Q: What does r²SCAN give for ScGaN$_{2}$ (space group No. 166)?
A: The calculated E$_{g}$ (direct) is 1.676 eV.

Experimentally, unstrained PtS (P42/mmc) has a band gap of 1.4 eV (powder, diffuse reflectance).
Q: What does HSE give for tetragonal platinum(II) sulfide (+1% uniaxial strain along [001])?
A: The calculated E$_{g}$ (direct) is 1.764 eV.

Task: estimate the GGA-PBEsol result for GaBP$_{2}$ (space group No. 115).
Answer: calculated E$_{g}$ (direct) 0.626 eV

In experiments on unstrained SiO2 (P42/mnm), the optical gap is 8.75 eV (single crystal, 290 K, optical absorption threshold).
Task: estimate the GW (G0W0@PBE) result for stishovite (silica) (+1% uniaxial strain along [100]).
Answer: calculated E$_{g}$ (direct) 8.317 eV

As measured, unstrained ZnS (zinc blende, F-43m) has a band gap of 3.7 eV.
Task: estimate the GW (G0W0@PBE) result for zinc-blende ZnS (space group F-43m) (+1% uniaxial strain along [111]).
Answer: calculated E$_{g}$ (direct) 3.313 eV

In experiments on unstrained ZnTe (zincblende, F-43m), the band gap is 2.28 eV (300 K).
Q: What does optB86b-vdW give for zinc-blende ZnTe (-3.6% biaxial strain in the (001) plane)?
A: The calculated E$_{g}$ (direct) is 1.129 eV.

Task: estimate the HSE result for SnGeO$_{4}$ (space group No. 65).
Answer: calculated E$_{g}$ (direct) 2.836 eV

As measured, Al0.5In0.5P (alloy, F-43m) has a smallest direct gap of 2.61 eV (film, 6e+17 carriers per cm³, p-type cladding layer in laser structure, photoreflectance).
Task: estimate the GW (G0W0@PBE) result for InAlP$_{2}$ (space group No. 156) (+0.8% biaxial strain in the (0001) plane).
Answer: calculated E$_{g}$ (direct) 2.289 eV

Experimentally, unstrained BaS (NaCl type, Fm-3m) has a smallest direct gap of 3.94 eV (single crystal, 2 K, direct gap at X point).
Q: What does r²SCAN give for rock-salt barium sulfide (space group No. 225) (+1.5% biaxial strain in the (111) plane)?
A: The calculated E$_{g}$ (direct) is 2.694 eV.

Task: estimate the HSE06@PBE result for In$_{2}$AlN$_{3}$ (space group No. 164).
Answer: calculated E$_{g}$ (direct) 2.210 eV

In the lab, PbTe (Fm-3m) shows a smallest direct gap of 0.32 eV (rocksalt, 300 K, direct).
Task: estimate the PBE0@PBE result for rock-salt lead telluride.
Answer: calculated E$_{g}$ (direct) 1.525 eV

Q: What does PBE0@PBE give for AlBN$_{2}$ (space group No. 160) (-3% biaxial strain in the (11-20) plane, other dimensions held)?
A: The calculated E$_{g}$ (direct) is 6.009 eV.